Computed values

the Fe-Pd-Ni compound FePdNi4 [P-3m1, No. 164] (2/2 SL) was studied in DFT-LDA (remark: doubtful: it includes the strain energy of another functional's geometry), where its energy of formation equals 0.08 eV per atom. Within DFT (PBEsol), the palladium platinum telluride PdPtTe2 [P-6m2, No. 187] (4/4 SL) (remark: doubtful: the k-mesh, or the interpolation on it, may be too coarse) is found to have a density of states within about 0.4 eV of the Fermi level of 0.538 states/eV per atom. TiCoNiAl2 [Pc] (2 + 2 superlattice) was studied in DFT (PBEsol), where its net moment equals 0.08 μB per atom. the barium lanthanum lutetium oxide BaLaLuO2 [Pmmn, No. 59] (2/2 SL) was studied in DFT (PBEsol), where its volume equals 29.0 Å³ per atom. Within DFT (PBEsol), Ta3Nb3Pt2 [R32] (1 + 1 superlattice) is found to have a density of states within about 0.4 eV of the Fermi level of 1.014 states/eV per atom. Within HSE06 hybrid DFT, NiSiGe [P4/nmm] (1 + 1 superlattice) is found to have a density of states within about 0.4 eV of the Fermi level of 0.254 states/eV per atom. the cobalt indium sulfide Co2InS2 [I4/mmm, No. 139] was studied in DFT-LDA, where its net moment equals 0.27 μB per atom. the aluminum telluride Al2Te3 [I4_1md, No. 109] was studied in TPSS, where its hole mass (harmonic mean over directions) equals 0.443 m_e and its median energy of the optical transitions equals 4.793 eV. SnGeS4 [I-4] (1 + 1 superlattice) was studied in MACE-MPA-0 (machine-learned potential), where its shear modulus (Hill average) equals 11.03 GPa, its Young's modulus (Hill average) equals 27.38 GPa, its highest zone-centre vibration of the computed cell equals 352.8 cm⁻¹, its Poisson's ratio (Hill average) equals 0.241, its longitudinal speed of sound in a polycrystal equals 3.158 km/s and its transverse speed of sound in a polycrystal equals 1.845 km/s. ZrSnS4 [C2/m] was studied in rev-vdW-DF2, where its energy of formation equals -1.04 eV per atom. TlKCdO2 [I4mm] was studied in SCAN+rVV10 (remark: doubtful: it includes the strain energy of another functional's geometry), where its energy of formation equals -0.93 eV per atom. Within r2SCAN meta-GGA, ordered Hf0.5Zr0.5Ge2 [C2/m, No. 12] (2/2 SL) is found to have a mean distance from Hf to its 10 nearest neighbours of 2.880 Å and a mean distance from Zr to its 10 nearest neighbours of 2.889 Å. Within r2SCAN meta-GGA, the V-Cr-Sn compound V3Cr3Sn2 [R32, No. 155] (1/1 SL) is found to have a density of 8.022 g/cm³, a mean distance to the nearest neighbour of 2.485 Å, a lattice constant a of 6.837 Å, a lattice constant c of 8.378 Å, a mean distance from V to its 14 nearest neighbours of 2.809 Å and a mean distance from Cr to its 14 nearest neighbours of 2.812 Å. Within LMBJ, the Be-Co-Al compound Be4CoAl [F-43m, No. 216] (remark: doubtful: the gap is so narrow that the bands may be inverted) is found to have a mean electron mass of 3.81 electron masses. Within LAK, Ge4SeSTe2 [Pm, No. 6] (1/1 SL) (remark: doubtful: the cells may differ in a second way, such as a distortion that only some of them made, so their differences needn't come from the stated change) is found to have a theoretical band gap of 0.23 eV. BaSrHgSn [P4/mmm] (1 + 1 superlattice) was studied in PET-MAD-S 1.6 (machine-learned potential), where its elastic constant C44 equals 26.25 GPa, its Poisson's ratio (Hill average) equals 0.196, its longitudinal speed of sound in a polycrystal equals 3.348 km/s, its transverse speed of sound in a polycrystal equals 2.059 km/s and its elastic Debye temperature equals 207.9 K. rutile GeO2 [P42/mnm] was studied in HSEsol, where its theoretical band gap equals 3.76 eV. Measurements on it find a band gap of 4.6 eV (rutile, single crystal, spectroscopic ellipsometry). Within DFT-LDA, a sheet of Mn2Ga2Se5 (two layers, parallel, Se over Ga) (remark: doubtful) is found to have a spin polarisation near the Fermi level of -4.95 %. Within HSE06+D3, a sheet of SiP (two layers, turned 180°, P over Si) is found to have a lattice constant a of 3.498 Å, a mean distance to the nearest neighbour of 2.253 Å, a height between the outermost atoms of 12.20 Å and a spacing of the two layers' centres of 7.844 Å. A sheet of SiS2 (two layers, parallel, S over a deeper S) was studied in HSE12s, where its theoretical smallest direct gap equals 2.927 eV. the magnesium gold boride MgAuB4 [P6/mmm, No. 191] (1/1 SL) was studied in TM, where its density of states within about 0.4 eV of the Fermi level equals 0.278 states/eV per atom. Within MACE-MPA-0 (machine-learned potential), the nickel palladium boride NiPdB [P4/nbm, No. 125] (2/2 SL) is found to have a volume of 10.5 Å³ per atom. Within MACE-MPA-0 (machine-learned potential), the La-Fe-Al compound LaFeAl3 [Pm-3m, No. 221] is found to have a shear modulus (Hill average) of 60.84 GPa, a Young's modulus (Hill average) of 145.2 GPa, an elastic constant C11 of 217.4 GPa, an elastic constant C12 of 9.79 GPa, an elastic constant C44 of 41.89 GPa and a highest zone-centre vibration of the computed cell of 423.4 cm⁻¹. the barium calcium silver germanide BaCaAg4Ge4 [P4/mmm, No. 123] (1/1 SL) was studied in DFT (PBEsol), where its energy of formation equals -0.35 eV per atom.